Computed values

Ti3NbCoAl5 in P4mm, [001] axis strained uniaxially by -3%
functional: r2SCAN-L
density of states within about 0.2 eV of the Fermi energy: 0.778 states/eV per atom

LaPt2Pb2 in P4/nmm
functional: MS-B86bl
density of states within about 0.2 eV of the Fermi energy: 0.579 states/eV per atom

Hf4AlC2As in P-6m2, same cell size and shape as Hf4SnC2As
functional: LDA
density of states within about 0.2 eV of the Fermi energy: 0.432 states/eV per atom

Ta2NbW2Al4 in C2/m
functional: GGA-PBEsol
density of states within about 0.2 eV of the Fermi energy: 0.485 states/eV per atom

TiAu2Ag6 in P-1, same cell size and shape as MnAu2Ag6
functional: optPBE-vdW
density of states within about 0.2 eV of the Fermi energy: 0.486 states/eV per atom

Ru5Pt3 in C2/m
functional: GGA-PBEsol
density of states within about 0.2 eV of the Fermi energy: 1.140 states/eV per atom

MnCo7 in Fm-3m, pressure: 9 GPa
functional: LDA
density of states within about 0.2 eV of the Fermi energy: 1.783 states/eV per atom
spin polarisation near the Fermi level: 11.74 %
maximum site-projected spin moment: 1.466 μB

NbRu4Al3 in P4/mmm
functional: OFR2
density of states within about 0.2 eV of the Fermi energy: 0.538 states/eV per atom

ZnSe2 in Fm-3m
functional: GGA-PBEsol
density of states within about 0.2 eV of the Fermi energy: 0.550 states/eV per atom
average vF: 9.325 10⁵ m/s

WPd4 in I4/m, on the lattice of WNi4
functional: r²SCAN
density of states within about 0.2 eV of the Fermi energy: 0.536 states/eV per atom

Ca2Ag2AlSn3 in Cm, pressure: 0.5 GPa
functional: GGA-PBEsol
density of states within about 0.2 eV of the Fermi energy: 0.393 states/eV per atom
Voigt–Reuss–Hill shear modulus: 22.10 GPa
VRH-averaged elastic modulus E: 59.13 GPa
Poisson's ratio νH in the Hill approximation: 0.338
isotropic aggregate VP: 3.829 km/s
transverse elastic wave velocity in the polycrystal: 1.894 km/s

SrLa2TaO6 in R-3
functional: LAK
density of states within about 0.2 eV of the Fermi energy: 0.468 states/eV per atom

BaAg2Pd in Cmcm, +1.6% biaxial strain parallel to (100)
functional: vdW-DF-cx
density of states within about 0.2 eV of the Fermi energy: 0.358 states/eV per atom

Fe3Sn in Pm-3n
functional: r²SCAN
density of states within about 0.2 eV of the Fermi energy: 0.348 states/eV per atom
spin polarisation near the Fermi level: -36.64 %
maximum site-projected spin moment: 2.840 μB
experimental value: Fe3Sn (P63/mmc): ordered moment = 2.27 μB (single crystal, for Fe, 2 K, SQUID saturation magnetisation per Fe)

CaScAu2Ge2 in P-3m1
functional: SCAN
density of states within about 0.2 eV of the Fermi energy: 0.424 states/eV per atom

TaTiPtSe6 in Cm, pressure: 2 GPa
functional: HSE
density of states within about 0.2 eV of the Fermi energy: 0.283 states/eV per atom

rock salt HgTe in Fm-3m, pressure: 3 GPa
functional: GGA-PBEsol
density of states within about 0.2 eV of the Fermi energy: 0.524 states/eV per atom
average vF: 9.429 10⁵ m/s

SrCuAsF in P4/nmm
functional: GGA-PBEsol
density of states within about 0.2 eV of the Fermi energy: 0.364 states/eV per atom
Voigt–Reuss–Hill shear modulus: 31.79 GPa
VRH-averaged elastic modulus E: 82.40 GPa
elastic stiffness c11: 126.0 GPa
elastic stiffness c12: 37.48 GPa
elastic stiffness c13: 53.26 GPa

NbW4V5 in P4/mmm
functional: WC
remark: doubtful
density of states within about 0.2 eV of the Fermi energy: 1.003 states/eV per atom

Co3Ru2Cu2 in C2/m, same cell size and shape as Co3Ni2Cu2
functional: HSE03
density of states within about 0.2 eV of the Fermi energy: 0.416 states/eV per atom
spin polarisation near the Fermi level: 17.92 %
maximum site-projected spin moment: 2.045 μB

Nb2Au4Cd3 in P-3m1
functional: LDA
density of states within about 0.2 eV of the Fermi energy: 0.610 states/eV per atom

CuGa2SiO6 in P-6m2
functional: GGA-PBEsol
density of states within about 0.2 eV of the Fermi energy: 0.219 states/eV per atom

Pt4GeS5 in R-3m
functional: r2SCAN+SOC
density of states within about 0.2 eV of the Fermi energy: 0.449 states/eV per atom

TiV2Ga3 in Cmmm
functional: MS-PBEl
density of states within about 0.2 eV of the Fermi energy: 0.483 states/eV per atom